Calculated properties

Within mBJ, AlCsSeTe (Fmmm, orthorhombic) is found to have a calculated lowest direct bandgap of 3.228 eV. Mg3Sb2 (P-3m1) (-2.25% biaxial strain in the (0001) plane, other dimensions held) was studied in HSEsol, where its calculated lowest direct bandgap equals 2.000 eV. Within PBE+D3(BJ), HfSSe (P2/m) is found to have a calculated lowest direct bandgap of 0.657 eV. yttrium monoaluminate (YAlO$_3$) (P3m1, trigonal) was studied in PBE+D3(BJ), where its calculated lowest direct bandgap equals 3.054 eV. galena (lead sulphide) (Fm$\bar{3}$m, cubic) (+2.4% [001] uniaxial strain, lateral dimensions fixed) was studied in GW (G0W0 from PBEsol), where its calculated lowest direct bandgap equals 0.825 eV. Experimentally, unstrained PbS (rocksalt, Fm-3m) has a smallest direct gap of 0.41 eV (300 K, direct). GeSnSi$_4$N$_8$ (P1, triclinic) was studied in GFN1-xTB (tight binding), where its calculated lowest direct bandgap equals 2.535 eV. β-gallia ((001) biaxial strain, ε$_∥$ = +3%, ε$_⊥$ = 0) was studied in DFT (PBEsol), where its calculated lowest direct bandgap equals 1.268 eV. Experimentally, unstrained Ga2O3 (β, monoclinic, C2/m) has a smallest direct gap of 4.76 eV. Within HSE06@PBE, B1 table salt is found to have a calculated lowest direct bandgap of 6.278 eV. When it is measured, the band gap is 9.0 eV (approximate, optical absorption). 1T-HfS2 (P-3m1) was studied in DFT (LDA), where its calculated lowest direct bandgap equals 1.582 eV. Within DFT (r2SCAN), Ba3SrTa2O9 (P63/mmc) is found to have a calculated lowest direct bandgap of 4.427 eV. Mg3ZnO4 (Pmmm) (+1.12% shear strain between [001] and [100]) was studied in r²SCAN+rVV10, where its calculated lowest direct bandgap equals 3.982 eV. Within DFT (LDA), ordered W$_{0.5}$Mo$_{0.5}$S$_2$ (P$\bar{3}$m1, trigonal) is found to have a calculated lowest direct bandgap of 1.571 eV. Experimentally, W0.5Mo0.5S2 (alloy, P63/mmc) has a smallest direct gap of 1.92 eV (80 K, reflectance). Within GW (G0W0 from PBE), wurtzite aluminium nitride (P6$_3$mc, hexagonal) (+2% [11$\bar{2}$0] uniaxial strain, lateral dimensions fixed) is found to have a calculated lowest direct bandgap of 5.240 eV. In experiments on unstrained AlN (wurtzite, P63mc), the band gap is 6.2 eV (298 K). Within WC, CdBeNCl (P3m1, trigonal) is found to have a calculated lowest direct bandgap of 0.567 eV. Within HSE06@PBE, Al$_4$PAs$_2$Sb (Pmm2, orthorhombic) ([100] axis strained uniaxially by +2.4%) is found to have a calculated lowest direct bandgap of 1.481 eV. ordered MoS$_{0.5}$Se$_{1.5}$ (P3m1, trigonal) was studied in GW (G0W0 from PBE), where its calculated lowest direct bandgap equals 1.601 eV. Within HSE03, Ge$_2$N$_2$O (Cmc2$_1$, orthorhombic) ((001) biaxial strain, ε$_∥$ = +3%, ε$_⊥$ = 0) is found to have a calculated lowest direct bandgap of 3.247 eV. tantalum vanadium sulfide (Ta$_3$VS$_{10}$) (Amm2, orthorhombic) was studied in DFT (r2SCAN), where its calculated lowest direct bandgap equals 0.637 eV. gold copper oxide (AuCuO) (Cmme, orthorhombic) (6 GPa) was studied in DFT (PBE) (remark: doubtful: the gap is so narrow that the bands may be crossed or inverted), where its calculated lowest direct bandgap equals 0.041 eV. SnSi$_2$O$_6$ (C222, orthorhombic) was studied in HSEsol, where its calculated lowest direct bandgap equals 4.910 eV. Within DFT (PBE), NaZnHCl2 (Pmmm) (at 5 GPa) is found to have a calculated lowest direct bandgap of 3.421 eV. Within HSE06@PBE, rubidium niobium sulfide (Rb$_3$NbS$_4$) (I$\bar{4}$2m, tetragonal) (constrained to the Rb$_3$NbSe$_4$ lattice) is found to have a calculated lowest direct bandgap of 3.638 eV. WMoO6 (Imma) (+0.5% biaxial strain in the (100) plane) was studied in PBE0@PBE, where its calculated lowest direct bandgap equals 2.383 eV. Within GW (G0W0 from LDA), 2H-gallium(III) phosphide ([11$\bar{2}$0] axis strained uniaxially by +2.4%) is found to have a calculated lowest direct bandgap of 1.827 eV. In the lab, GaP (P63mc) shows a band gap of 2.19 eV (nanostructure, film, 10 K, photoluminescence excitation).